Experiment gives CrSb (hexagonal, P63/mmc) a density of 7.11 g/cm³ (298 K). With PBE, we obtain for CrSb (space group P63/mmc) (started as wurtzite) a density of 5.612 g/cm³, a mean distance to the nearest neighbour of 2.689 Å, a lattice constant a of 4.698 Å, a lattice constant c of 5.379 Å and a shortest distance from Cr to another atom of 2.689 Å.
With PBE, we obtain for Fe1 Mn1 Ni6 (space group Fm$\bar{3}$m) (remark: doubtful: it includes the strain energy of another functional's geometry) a formation energy of -0.1 eV per atom.
In the lab, Mn3Ga (I4/mmm) shows an ordered moment of 3 μB (powder, for Mn, neutron diffraction). With WC, we obtain for cubic Mn$_{3}$Ga (space group Fm$\bar{3}$m) (AFM, alternating (110) planes) a density of states within about 0.4 eV of the Fermi level of 1.126 states/eV per atom, a largest spin moment on one atom of 2.064 μB and an energy relative to the ferromagnetic start of -39.05 meV per Mn atom.
With PBE+D3(BJ), we obtain for Cd1 Se1 Sn1 Te1 (space group R3m) (cell parameters taken from SnZnSeTe) a mean distance to the nearest neighbour of 2.750 Å and a mean distance from the Cd site to its 4 nearest neighbours of 2.753 Å.
With LDA, we obtain for AuAg2In3 (space group Amm2) a volume of 19 Å³ per atom.
With PBE, we obtain for WC-type niobium(III) nitride (under biaxial strain of +1.5% in the (11$\bar{2}$0) plane, other dimensions fixed) a mean distance to the nearest neighbour of 2.254 Å, a shortest distance from N to its first shell of neighbours of 2.254 Å and a longest distance from N to its first shell of neighbours of 2.267 Å.
With B3LYP, we obtain for Ca5As3H (space group P63/mcm) (-2% biaxial strain in the (0001) plane) a theoretical smallest direct gap of 1.710 eV.
Calculations on Pb1 Se1 Te1 Zn1 (space group R3m) with PW91 yield a theoretical smallest direct gap of 0.893 eV.
With r²SCAN, we obtain for an ultrathin sheet of boron nitride (biaxially strained in plane by +1.6%) an energy relative to the unstrained cell of 14.97 meV/atom and a mean in-plane stress, positive in tension of 5.474 N/m.
Calculations on TaNbN2 (space group P-6m2) (-1% biaxial strain in the (0001) plane) with LDA yield a density of states within about 0.2 eV of the Fermi level of 0.190 states/eV per atom and a mean Fermi velocity of 4.163 10⁵ m/s.
With PET-MAD-S 1.6 (machine-learned potential), we obtain for hafnium nickel stannide half-Heusler (remark: without LO-TO splitting) a highest zone-center phonon of 230 cm⁻¹.
With PET-MAD-S 1.6 (machine-learned potential), we obtain for Cs2WCl6 (space group Fm-3m) (on the lattice of Rb2WCl6) a shear modulus (Hill average) of 9.00 GPa, a Young's modulus (Hill average) of 23.86 GPa, an elastic constant C11 of 28.69 GPa, an elastic constant C12 of 19.79 GPa, an elastic constant C44 of 14.37 GPa and a Poisson's ratio (Hill average) of 0.325.
Calculations on Ag2 Mn2 O6 Te1 (space group C2/m) with PBE+U yield a formation energy of -1.4 eV per atom.
With PBEsol, we obtain for Sr2TiPbO6 (space group Fm-3m) (on the lattice of Ba2TiPbO6) (remark: without LO-TO splitting) a highest zone-center phonon of 727 cm⁻¹.
With PBE, we obtain for Ga2 N1 Sb1 (space group P3m1) (cell parameters taken from Ga$_{2}$NAs) a mean distance to the nearest neighbour of 2.147 Å and a mean distance from the Sb site to its 4 nearest neighbours of 2.496 Å.
With PBEsol, we obtain for As2 La1 Ru3 (space group P6/mmm) a formation energy of -0.5 eV per atom.
Calculations on Sn7Si5 (space group Cm) with PBE yield a formation energy of 0.1 eV per atom.
With SevenNet-l3i5 (machine-learned potential), we obtain for Hf1 Mo1 O8 Ru2 (space group P2/m) (remark: without LO-TO splitting) a highest zone-center phonon of 733 cm⁻¹.
With PBEsol+D3(BJ), we obtain for Al3Se2S (space group Cm) a hole mass (harmonic mean over directions) of 0.458 m_e.
With PBEsol, we obtain for pyrite-type nickel disulphide (space group Pa$\bar{3}$) a density of states within about 0.4 eV of the Fermi level of 0.698 states/eV per atom.
With PBEsol, we obtain for Ga3 Hf3 Ti2 (space group P6$_{3}$/mcm) (under biaxial strain of -0.8% in the (0001) plane) a magnetic moment of 0.1 μB per atom.
Measurements on GeO2 (rutile, P42/mnm) find an optical gap of 5.35 eV (direct-allowed transition). With HSE06@PBE, we obtain for germanium(IV) oxide (space group P6$_{3}$22) a theoretical smallest direct gap of 5.285 eV.
Calculations on ordered Nb$_{0.75}$Ta$_{0.25}$O$_{2}$ (space group C222) (under biaxial strain of -2% in the (100) plane) with PBEsol yield a volume of 11 Å³ per atom.
Calculations on ordered Ge$_{0.75}$Si$_{0.25}$ (space group P3m1) with r²SCAN (remark: without LO-TO splitting) yield a highest zone-center phonon of 407 cm⁻¹.
Calculations on Be1 Cd1 Se1 Te1 (space group P3m1) with r²SCAN yield a theoretical band gap of 0.9 eV.
Calculations on Ca5V3O12 (space group P-1) with r²SCAN yield a magnetic moment of 0.0 μB per atom.
Calculations on ordered HfSn$_{0.5}$Si$_{0.5}$O$_{4}$ (space group I$\bar{4}$m2) (under biaxial strain of -1.5% in the (001) plane) with LDA yield a theoretical band gap of 3.5 eV.
With PBE, we obtain for As1 F1 Zn2 (space group R3m) (at 2 GPa) (remark: doubtful) a density of states within about 0.2 eV of the Fermi level of 0.044 states/eV per atom.
Calculations on WVSeTe3 (space group P3m1) (on the lattice of WMoSeTe3) with rSCAN yield a theoretical band gap of 0.0 eV.
With LAK, we obtain for A15 Nb3Sn (space group Pm-3n) a density of states within about 0.2 eV of the Fermi level of 1.377 states/eV per atom.
Calculations on Ga1 O6 Sr2 V1 (space group Fm$\bar{3}$m) with WC yield an electron effective mass of 1.52 electron masses.
With HSE03, we obtain for an ultrathin sheet of Ge1 S1 Se1 (cell parameters taken from SnSSe) a theoretical band gap of 0.8 eV.